Computed values

Formula	Symmetry	System	Functional	Remark	Result	lab value
Al<sub>2</sub>NP	R3m, rhombohedral	-	SevenNet-l3i5 (machine-learned potential)	-	average volume per atom 14.8 Å^3/atom	-
(001)-oriented baddeleyite-type HfO<sub>2</sub> surface	-	thickness t = 5.2 Å	HSEsol	doubtful: the cells may differ in a second way, such as a distortion that only some of them made, so their differences needn't come from the stated change	theoretical E<sub>gap</sub> 5.84 eV	bulk HfO2 (monoclinic, P21/c): band gap = 5.8 eV
La<sub>2</sub>YNbO<sub>7</sub>	Ama2, orthorhombic	-	GGA-PBEsol	doubtful: the cell and its end members may not have kept one structure	enthalpy of mixing ΔH<sub>mix</sub> from the Cmcm end members La<sub>3</sub>NbO<sub>7</sub> and Y<sub>3</sub>NbO<sub>7</sub> -13.91 meV atom⁻¹	-
Ta<sub>2</sub>MoReS<sub>8</sub>	Cm, monoclinic	2D sheet, 1-layer slab	r²SCAN+rVV10	-	DOS within ~0.2 eV of E<sub>F</sub> 0.321 states/eV per atom	-
(11-20)-oriented Cd<sub>2</sub>HgZn<sub>2</sub>S<sub>5</sub> surface	R3m, rhombohedral	thickness t = 8.0 Å	HSE03	-	conduction band minimum below the vacuum level 4.09 eV	-
Cd<sub>2</sub>MgZnS<sub>3</sub>Te	Pm, monoclinic	neutral S monovacancy (next to 1 Cd, 2 Mg and 1 Zn), 32-site supercell, all Δμ = 0 relative to the elemental phases	PET-OMat-S (machine-learned potential)	-	defect formation energy 3.34 eV	-
marcasite-type RuP2	Pnnm	neutral P vacancy, 24-atom cell, P-rich	LDA	doubtful: it includes the strain energy of another functional's geometry	defect formation energy 3.86 eV	-
Zr<sub>2</sub>N<sub>2</sub>ClBr	R3m, rhombohedral	2D sheet, 1-layer slab	r²SCAN	doubtful	ionisation energy 6.89 eV	-
In<sub>3</sub>GaTe<sub>4</sub>	P3m1, trigonal	Pb on the In site (site 2 of 3), 1 in every 12 substituted	PBE0	doubtful: the step to a band edge, which was taken from another method's bands, may not hold here	theoretical energy separation between the highest filled and lowest empty states 0.000 eV	-
ReWMoO<sub>9</sub>	P3m1, trigonal	-	PET-MAD-S 1.6 (machine-learned potential)	-	bulk modulus B<sub>0</sub> 222 GPa	-
SrCd2P2	P-3m1	(0001) surface, 7.3 Å film	GGA-PBE	-	ionisation energy 4.20 eV	-
MoSi2-type FeAl2	I4/mmm	(110) surface, 8.4 Å film	GGA-PBEsol	doubtful	mean nearest-neighbour (NN) spacing 2.444 Å; distance between the top and bottom atomic planes of the slab 6.410 Å; min. internuclear distance 2.413 Å	-
(10-10)-oriented NiMoP<sub>2</sub> surface	P6<sub>3</sub>/mmc, hexagonal	thickness t = 11.6 Å	r²SCAN	-	DOS within ~0.2 eV of E<sub>F</sub> 0.416 states/eV per atom	-
double perovskite Ba2ScNbO6	Fm-3m	Ti substituting for Nb, 1 in 4	r²SCAN	-	a-axis length 8.231 Å; ⟨d⟩ from the doped site to its 6 NNs 1.993 Å; relative variation of the volume per atom -0.500 %	-
WMoSe4	Pmmn	sheet, 1 layer	rev-vdW-DF2	-	theoretical E<sub>gap</sub> 1.50 eV	Mo0.5W0.5Se2 (monolayer, P63/mmc): optical gap = 1.57 eV (monolayer, 300 K, photoluminescence)
(100)-oriented TaAs surface	I4<sub>1</sub>md, tetragonal	thickness t = 8.7 Å	GGA-PBEsol	-	theoretical E<sub>gap</sub> 0.00 eV	-
Ba3Sr3P4O16	C2/m	N substituting for O (site 1 of 6), 1 in 16	GGA-PBEsol	-	ΔE<sub>sub</sub> 5.23 eV	-
W<sub>3</sub>NbSe<sub>2</sub>Te<sub>6</sub>	Pm, monoclinic	-	LDA	-	DOS within ~0.4 eV of E<sub>F</sub> 0.316 states/eV per atom	-
(100)-oriented HfSnS<sub>4</sub> surface	P2<sub>1</sub>, monoclinic	thickness t = 18.6 Å	r²SCAN	doubtful: it includes the strain energy of another functional's geometry	E<sub>surf</sub> 0.49 J/m²	-
Sn<sub>2</sub>PbSi<sub>2</sub>Ge<sub>5</sub>	C2, monoclinic	-	GGA-PBEsol	-	DOS within ~0.4 eV of E<sub>F</sub> 0.060 states/eV per atom; enthalpy of mixing ΔH<sub>mix</sub> from the C2 end members Sn<sub>2</sub>Si<sub>3</sub>Ge<sub>5</sub> and Sn<sub>2</sub>Pb<sub>3</sub>Ge<sub>5</sub> 9.230 meV atom⁻¹	-
(010)-oriented ZrTiSi<sub>2</sub> surface	Pmc2<sub>1</sub>, orthorhombic	thickness t = 10.3 Å	GGA-PBE	-	work function 3.74 eV	-
VAsO5	Pmn21	-	PBE+D3(BJ)	-	theoretical direct gap E<sub>g</sub>,dir 1.773 eV	-
HfZr<sub>2</sub>N<sub>3</sub>	P-3m1, trigonal	neutral interstitial N, 24-site supercell, all Δμ = 0 relative to the elemental phases	GGA-PBEsol	-	defect formation energy 2.88 eV	-
MgY<sub>2</sub>GeSb	Pmc2<sub>1</sub>, orthorhombic	-	GGA-PBEsol	-	average volume per atom 23.5 Å^3/atom	-
MoW<sub>3</sub>S<sub>8</sub>	R3m, rhombohedral	2D sheet, 2L	PBE+D3(BJ)	doubtful	ionisation energy 5.23 eV	-
GeBiSbSe4	R3m	-	rev-vdW-DF2	-	a-axis length 4.061 Å; unit cell dimension c 39.18 Å	-
(101)-oriented L10 NiCu surface	-	thickness t = 8.0 Å	PET-MAD-S 1.6 (machine-learned potential)	-	E<sub>surf</sub> 1.98 J/m²	-
Mg<sub>2</sub>TiGeO<sub>6</sub>	R3, rhombohedral	neutral Mg-on-Ge antisite defect, 40 atoms/cell	GGA-PBE	-	mean outward relaxation of the nearest neighbours around the defect 0.137 Å; maximum displacement of a host atom from its unrelaxed position 0.175 Å	-
α-ZrSi	Pnma, orthorhombic	-	GGA-PBE	-	a-axis length 7.015 Å; length of lattice vector b 3.804 Å; unit cell dimension c 5.321 Å	a = 6.993, b = 3.784, c = 5.3 Å (powder, Debye-Scherrer XRD, on the paper's own axes)
GaAlO<sub>3</sub>	R-3, rhombohedral	N on the O site, doped with 8.33% nitrogen	GGA-PBEsol	-	a-axis length 4.914 Å; unit cell dimension c 13.30 Å; ⟨d⟩ from the doped site to its 4 NNs 1.995 Å; relative variation of the volume per atom 1.165 %	-
LaYTa2O8	C2	Zr substituting for Y, 1 in 4	GGA-PBE	-	a-axis length 7.118 Å; length of lattice vector b 11.26 Å; unit cell dimension c 5.135 Å; ⟨d⟩ from the doped site to its 8 NNs 2.330 Å; relative variation of the volume per atom -1.138 %	-
Y<sub>2</sub>PCl<sub>3</sub>	P4/mmm, tetragonal	neutral interstitial P, 24 atoms/cell	r²SCAN	-	DOS within ~0.4 eV of E<sub>F</sub> 0.338 states/eV per atom	-